DFT results

CdSc2SnO6 (P-6m2); MACE-MPA-0 (machine-learned potential); bulk modulus B0 111 GPa
monoclinic Mg2InVO6 (Cc, No. 9); PET-OMAD-S (machine-learned potential); bulk modulus B0 101 GPa
tetragonal LaB12Sn (P4/mmm, No. 123); MACE-MPA-0 (machine-learned potential); bulk modulus B0 182 GPa
ZnCo2Se4 (Fd-3m); MACE-MPA-0 (machine-learned potential); bulk modulus B0 87 GPa
trigonal HfZr2N3 (P-3m1, No. 164); SevenNet-l3i5 (machine-learned potential); bulk modulus B0 247 GPa
cubic Pt7Au (Fm-3m, No. 225); EAM (force field); bulk modulus B0 267 GPa
hexagonal indium monophosphide (P63mc, No. 186), with the lattice vectors of InAs; PET-OMat-S+D3(BJ) (machine-learned potential); bulk modulus B0 34 GPa [expt.: unstrained InP (zincblende, F-43m): bulk modulus = 71.1 GPa (single crystal, 300 K, from measured elastic constants, ultrasonic wave velocities)]
cubic niobium(IV) carbide (Fm-3m, No. 225), with the lattice vectors of HfC; DFT-PBEsol; bulk modulus B0 201 GPa [expt.: NbC (Fm-3m): bulk modulus = 307 GPa (initial value from lattice parameter compression, shock-based marker pressure scale, high-pressure X-ray diffraction)]
Li2LaCd (Fm-3m); RPBE+D3; bulk modulus B0 29 GPa
MgSnSe2 (P4/mmm); r²SCAN+rVV10; bulk modulus B0 61 GPa
MgAgAs-type LuNiSb; DFT-PBEsol; bulk modulus B0 109 GPa
GaAl2N2As (Imm2); MACE-MPA-0 (machine-learned potential); bulk modulus B0 119 GPa
orthorhombic Fe3C2 (Pnma, No. 62); MACE-MPA-0 (machine-learned potential); bulk modulus B0 159 GPa
L12 PtCu3; DFT-PBE; bulk modulus B0 168 GPa
cubic CoTi (Pm-3m, No. 221), with the lattice vectors of CoFe; DFT-PBE; bulk modulus B0 279 GPa [expt.: unstrained CoTi (Pm-3m): bulk modulus = 154 GPa]
Ga4Te3S (P3m1); PBE+D3(BJ); bulk modulus B0 29 GPa
titanium(IV) oxide(B); Buckingham (force field); bulk modulus B0 184 GPa [expt.: TiO2 (rutile, P42/mnm): bulk modulus = 211 GPa]
monoclinic Al4P3As (Cm, No. 8); GFN1-xTB (tight binding); bulk modulus B0 70 GPa
Ta3Mo2C5 (Immm); DFT-PBE; bulk modulus B0 326 GPa
monoclinic Ti4NbN5 (C2/m, No. 12); PET-OMAD-S (machine-learned potential); bulk modulus B0 271 GPa
trigonal Ga4Te2SeS (P3m1, No. 156); PET-OMAD-S+D3(BJ) (machine-learned potential); bulk modulus B0 37 GPa
MgSiP2O8 (Amm2); MACE-MPA-0+D3(BJ) (machine-learned potential); bulk modulus B0 89 GPa
fluorite-type PtSn2; MACE-MPA-0 (machine-learned potential); bulk modulus B0 84 GPa
antifluorite dimagnesium stannide; DFT-PBE; bulk modulus B0 40 GPa [expt.: bulk modulus = 41.3 GPa (single crystal, from measured single-crystal elastic constants)]
rhombohedral Ru4Co (R-3m, No. 166); PET-OMat-S (machine-learned potential); bulk modulus B0 255 GPa
cubic LiPtCdGa (F-43m, No. 216); DFT-PBEsol; bulk modulus B0 111 GPa
tetragonal Rb3K3Cu2O2 (P-4m2, No. 115); DFT-PBE; bulk modulus B0 15 GPa
rhombohedral graphite (carbon), starting from R-3m structure 1; optB88-vdW; bulk modulus B0 156 GPa [expt.: C (diamond, Fd-3m): bulk modulus = 444 GPa (295 K)]
cubic In3Sb (Fm-3m, No. 225); DFT-PBEsol; bulk modulus B0 48 GPa
hexagonal SiSn (P63mc, No. 186); GFN1-xTB (tight binding); bulk modulus B0 64 GPa
Pb4SSe2Te (R3m); PET-OMat-S (machine-learned potential); bulk modulus B0 43 GPa
zinc-blende cadmium(II) sulfide (F-43m, No. 216); DFT-PBEsol; bulk modulus B0 61 GPa [expt.: CdS (wurtzite, P63mc): bulk modulus = 62 GPa (298 K)]